Calculated properties

- ordered W₀.₅Mo₀.₅O₃ (space group No. 225): PBEsol cell volume per atom 14 Å3/atom
- Sn5SbAs6 (space group Cm), +1% biaxial strain in the (100) plane: PBE cell volume per atom 26 Å3/atom
- Ni₂CuAg (space group No. 216): LDA cell volume per atom 12 Å3/atom
- ordered Hf₀.₂₅Ti₀.₇₅O₂ (space group No. 8), under biaxial strain of -1.2% in the (001) plane: GFN1-xTB (tight binding) cell volume per atom 11 Å3/atom
- MoAl2 (space group P4/mmm), +1.5% biaxial strain in the (001) plane: EAM (force field) cell volume per atom 22 Å3/atom
- Au₂AgInSn (space group No. 187): MACE-MPA-0 (machine-learned potential) cell volume per atom 23 Å3/atom
- ordered Hf₀.₅Ti₀.₅NbO₄ (space group No. 35), +1.5% axial strain in the [001] direction: MACE-MPA-0 (machine-learned potential) cell volume per atom 12 Å3/atom
- Sn (space group P63/mmc): AM05 cell volume per atom 35 Å3/atom [observed: Sn (I41/amd): volume 27.05 Å³/atom (diffraction)]